{"compound": "ZrTaC₂", "space_group": "No. 123", "method": "SevenNet-0 (machine-learned potential)", "second-order elastic constant C44 [GPa]": 112.4, "νH": 0.288, "longitudinal wave velocity of the polycrystalline aggregate [km s⁻¹]": 6.984, "vt (polycrystal) [km s⁻¹]": 3.809, "θD from elastic constants [K]": 551.4}
{"compound": "HfSiC₂", "space_group": "No. 186", "method": "SevenNet-0 (machine-learned potential)", "second-order elastic constant C44 [GPa]": 45.28, "νH": 0.341, "longitudinal wave velocity of the polycrystalline aggregate [km s⁻¹]": 6.181, "vt (polycrystal) [km s⁻¹]": 3.037, "θD from elastic constants [K]": 431.8}
{"compound": "Sr₂ZrRuO₆", "space_group": "No. 123", "method": "SevenNet-0 (machine-learned potential)", "second-order elastic constant C44 [GPa]": 53.99, "νH": 0.310, "longitudinal wave velocity of the polycrystalline aggregate [km s⁻¹]": 6.588, "vt (polycrystal) [km s⁻¹]": 3.457, "θD from elastic constants [K]": 480.8}
{"compound": "Hg₂CdTe₃", "space_group": "No. 156", "method": "Stillinger-Weber (force field)", "second-order elastic constant C44 [GPa]": 14.53, "νH": 0.331, "longitudinal wave velocity of the polycrystalline aggregate [km s⁻¹]": 2.951, "vt (polycrystal) [km s⁻¹]": 1.483, "θD from elastic constants [K]": 153.2}
{"compound": "FePtPd2Ni4", "space_group": "P4mm", "method": "PET-OMat-S (machine-learned potential)", "second-order elastic constant C44 [GPa]": 104.5, "νH": 0.305, "longitudinal wave velocity of the polycrystalline aggregate [km s⁻¹]": 4.897, "vt (polycrystal) [km s⁻¹]": 2.595, "θD from elastic constants [K]": 369.5}
{"compound": "Hg₂SSe", "space_group": "No. 115", "method": "r2SCAN+D3(BJ)", "second-order elastic constant C44 [GPa]": 14.50, "νH": 0.404, "longitudinal wave velocity of the polycrystalline aggregate [km s⁻¹]": 3.057, "vt (polycrystal) [km s⁻¹]": 1.228, "θD from elastic constants [K]": 137.3}
{"compound": "NiAl", "space_group": "No. 123", "system": "at the lattice parameters of TiAl", "method": "SevenNet-0 (machine-learned potential)", "second-order elastic constant C44 [GPa]": 2.16, "νH": -0.336, "expt.": "NiAl (Pm-3m): Poisson's ratio = 0.31 (single crystal, aggregate average of measured single-crystal constants)"}
{"compound": "AlWCAs", "space_group": "No. 156", "method": "PET-OMAD-S (machine-learned potential)", "second-order elastic constant C44 [GPa]": 29.29, "νH": 0.421, "longitudinal wave velocity of the polycrystalline aggregate [km s⁻¹]": 4.817, "vt (polycrystal) [km s⁻¹]": 1.777, "θD from elastic constants [K]": 238.0}